Simulation summary

At the GW (G0W0 from PBE) level, In2AlN3 (I-4m2, No. 119) shows a theoretical band gap of 1.12 eV. At the rev-vdW-DF2 level, VRuSi (F-43m) shows a density of states within about 0.2 eV of the Fermi level of 1.551 states/eV per atom and a mean Fermi velocity of 2.310 10⁵ m/s. At the LDA (VWN) level, double perovskite barium magnesium tungstate (5 GPa) shows a theoretical smallest direct gap of 2.936 eV. When Cs2HgO2 (I4/mmm) is measured, the volume is 27.46 Å³/atom (diffraction). At the r²SCAN level, Cs2HgO2 (I4/mmm) shows a volume of 28.6 Å³ per atom. According to PBEsol, YScIn2N4 (P4mm) has an electron effective mass of 0.28 electron masses. According to Tersoff (force field), SiGe (P-6m2, No. 187) (+1.2% biaxial strain parallel to (0001)) has a volume of 21.7 Å³ per atom. As measured, unstrained C (Fd-3m) has a volume of 5.67 Å³/atom (323 K, diffraction). According to PET-OMAD-S (machine-learned potential), C (Fd-3m) (+1.6% uniaxial strain along [001]) has a volume of 5.7 Å³ per atom. In the lab, BAs (F-43m) at ambient pressure shows a C12 of 76 GPa (single crystal, 295 K, picosecond interferometry). In the lab, BAs (cubic, F-43m) at ambient pressure shows a shear modulus of 128 GPa, a Young's modulus of 388 GPa (single crystal) and a C11 of 285 GPa (single crystal, 298 K). In the lab, BAs (zinc blende, F-43m) at ambient pressure shows a C44 of 149 GPa (single crystal, 300 K, picosecond ultrasonics with literature bulk modulus). According to PBEsol, c-boron arsenide (10 GPa) has a shear modulus (Hill average) of 140.5 GPa, a Young's modulus (Hill average) of 334.4 GPa, an elastic constant C11 of 324.2 GPa, an elastic constant C12 of 107.3 GPa and an elastic constant C44 of 167.1 GPa. According to HSE06@PBE, GaAlN2 (R-3m, No. 166) (+1.6% [0001] uniaxial strain) has a theoretical band gap of 3.42 eV. Experiment gives ZnTe (F-43m) a volume of 28.08 Å³/atom (diffraction). According to LDA, zinc telluride (ZnTe) has a volume of 26.6 Å³ per atom. At the EAM (force field) level, hexagonal close-packed rhenium (+2.4% (0001) biaxial strain, out-of-plane dimension fixed) shows an energy relative to the unstrained cell of 46.65 meV/atom and a mean in-plane stress, positive in tension of 20.35 GPa. At the PET-OMAD-S (machine-learned potential) level, Ru3Ag (P4/mmm, No. 123) (remark: without LO-TO splitting) shows a highest zone-center phonon of 210 cm⁻¹. At the PBEsol level, matlockite-type BaFCl (P4/nmm) shows a theoretical smallest direct gap of 5.229 eV. At the PET-OMat-S (machine-learned potential) level, TaWN (P3m1, No. 156) (remark: without LO-TO splitting) shows a highest zone-center phonon of 473 cm⁻¹. At the PBEsol level, zinc-blende BeS (F-43m) shows a shear modulus (Hill average) of 66.04 GPa, a Young's modulus (Hill average) of 161.4 GPa, an elastic constant C11 of 159.8 GPa, an elastic constant C12 of 65.49 GPa, an elastic constant C44 of 82.80 GPa and a highest zone-centre vibration of the computed cell of 662.1 cm⁻¹. At the SCAN level, NbCu (P6_3/mmc, No. 194) shows a theoretical band gap of 0.00 eV. According to PBEsol+D3, B2 cesium bromide (2 GPa) has an electron effective mass of 0.28 electron masses. In the lab, CaC2 (P-1) shows a volume of 16.32 Å³/atom (diffraction). According to PBEsol+D3, calcium carbide-I (I4/mmm, No. 139) has a volume of 15.4 Å³ per atom. Measurements on AlAs (F-43m) at ambient pressure find a volume of 22.67 Å³/atom (diffraction). According to PBE+D3, aluminum arsenide (AlAs) (6 GPa) has a volume of 21.5 Å³ per atom. At the PBEsol level, In2AlP3 (I-4m2, No. 119) shows a volume of 23.6 Å³ per atom. At the PBEsol level, PTO (PbTiO3) (P4mm, No. 99) (+1.5% biaxial strain parallel to (001)) shows a strain normal to the (001) plane of -3.298 %. According to PBEsol, W2MoC3 (P-6m2, No. 187) has a phonon-limited resistivity at 300 K of 10.0 μΩ cm. According to LDA, Cs3NaI4 (Pm-3m, No. 221) has a bulk modulus of 14 GPa. Measurements on Cd (P63/mmc) find a Poisson's ratio of 0.29 (hcp), a longitudinal speed of sound of 2.78 km/s (bulk (plate) velocity) and a transverse speed of sound of 1500 m/s (from measured elastic properties). At the r²SCAN level, hcp cadmium (remark: doubtful: it relaxed to a cell whose proportions differ from the given one's by over 8%) shows a resistivity times mean free path, ρλ (mean over directions) of 12.58 10⁻¹⁶ Ω m², a resistivity times mean free path, ρλ (in the basal plane) of 12.73 10⁻¹⁶ Ω m², a resistivity times mean free path, ρλ (along c) of 12.29 10⁻¹⁶ Ω m², a Poisson's ratio (Hill average) of 0.332, a longitudinal speed of sound in a polycrystal of 2.926 km/s and a transverse speed of sound in a polycrystal of 1.467 km/s. According to r2SCAN0, rorisite (CaFCl) (P4/nmm) (at 2 GPa) has a theoretical smallest direct gap of 8.305 eV. As measured, BN (hexagonal layered, P63/mmc) has a smallest direct gap of 6.36 eV (film, 300 K, photocurrent excitation spectroscopy). At the GW (G0W0 from PBE) level, w-boron nitride (P6_3mc, No. 186) (-3.6% (10-10) biaxial strain, out-of-plane dimension fixed) shows a theoretical smallest direct gap of 9.971 eV. At the r2SCAN+D3(BJ) level, fluorite-type SrCl2 (Fm-3m) shows an electron effective mass of 0.72 electron masses. Experiment gives SiC (F-43m) at ambient pressure a volume of 10.35 Å³/atom (diffraction). At the PET-OMat-S (machine-learned potential) level, 3C-silicon carbide (F-43m, No. 216) (9 GPa) shows a volume of 10.1 Å³ per atom. Experiment gives La2O2S (P-3m1) at ambient pressure a volume of 19.70 Å³/atom (diffraction). At the PET-OMAD-S (machine-learned potential) level, hexagonal lanthanum oxysulfide (16 GPa) shows a volume of 17.0 Å³ per atom. According to PBEsol, VO (Pm-3m) (on the lattice of NbO) has a lowest optical phonon at the zone centre (negative if imaginary) of -84.80 cm⁻¹. According to PET-OMAD-S (machine-learned potential), Li4SeS (P4/mmm, No. 123) has a bulk modulus of 38 GPa. According to LDA, stannite Cu2ZnGeS4 (I-42m) has a volume of 17.7 Å³ per atom.